First-principles data

tetragonal MgCo<sub>3</sub>Al<sub>8</sub>O<sub>16</sub> in #115 was studied in r²SCAN, where its maximum local spin moment equals 2.650 Bohr magnetons.

monoclinic Mg<sub>2</sub>MnNb<sub>2</sub>O<sub>8</sub> in #15 was studied in PBE+U, where its maximum local spin moment equals 4.610 Bohr magnetons.

Within HSE, tetragonal Ba<sub>2</sub>FeNbO<sub>6</sub> in #123 is found to have a maximum local spin moment of 4.235 Bohr magnetons.

cubic Laves phase TiCo<sub>2</sub> was studied in LDA, where its maximum local spin moment equals 0.000 Bohr magnetons.

tetragonal Mn<sub>2</sub>Cu<sub>3</sub>Ni<sub>3</sub> in #99 (on the lattice of Mn2Pt3Ni3) was studied in LDA, where its maximum local spin moment equals 3.524 Bohr magnetons.

Within GGA-PBEsol, MnS in R-3m (-1.5% biaxial strain in the (10-10) plane) is found to have a maximum local spin moment of 4.007 Bohr magnetons, an E(ε) − E(0) of 3.728 meV/atom and a mean in-plane normal stress in the tension-positive convention of -2.397 GPa. When unstrained MnS (Fm-3m) is measured, the ordered moment is 4.54 μB (powder, for Mn, 4.2 K, neutron diffraction).

Within PBE+D3(BJ), trigonal MoVS<sub>2</sub>Se<sub>2</sub> in #156 is found to have a maximum local spin moment of 0.730 Bohr magnetons.

hexagonal Na<sub>3</sub>Li<sub>3</sub>MnO<sub>4</sub> in #186 was studied in r²SCAN, where its maximum local spin moment equals 4.330 Bohr magnetons.

tetragonal Cs<sub>4</sub>LiFeBr<sub>8</sub> in #123 (+3% biaxial strain in the (001) plane) was studied in GGA-PBEsol, where its maximum local spin moment equals 2.552 Bohr magnetons, its E(ε) − E(0) equals 2.785 meV/atom and its mean in-plane normal stress in the tension-positive convention equals 0.371 GPa.

Ba2CaV2O8 in R-3m was studied in r²SCAN, where its maximum local spin moment equals 0.000 Bohr magnetons.

Within GGA-PBEsol, monoclinic Hf<sub>3</sub>VO<sub>8</sub> in #12 (+3% uniaxial strain along [010], other dimensions held) is found to have a maximum local spin moment of 0.815 Bohr magnetons and an axial stress under uniaxial loading (tensile positive) of 11.93 GPa.

Within r²SCAN, monoclinic CoZn<sub>2</sub>Sb<sub>2</sub>O<sub>8</sub> in #15 is found to have a maximum local spin moment of 2.720 Bohr magnetons.

orthorhombic AgTi<sub>2</sub>MnF<sub>10</sub> in #70 was studied in r²SCAN, where its maximum local spin moment equals 4.620 Bohr magnetons.

Within PBE+U, CsRb2CrF7 in P4/mbm is found to have a maximum local spin moment of 2.000 Bohr magnetons.

monoclinic Sr<sub>2</sub>Fe<sub>3</sub>O<sub>5</sub> in #10 was studied in PBE+U, where its maximum local spin moment equals 3.690 Bohr magnetons.

Rb2V2O3F2 in C2/m was studied in r²SCAN, where its maximum local spin moment equals 1.750 Bohr magnetons.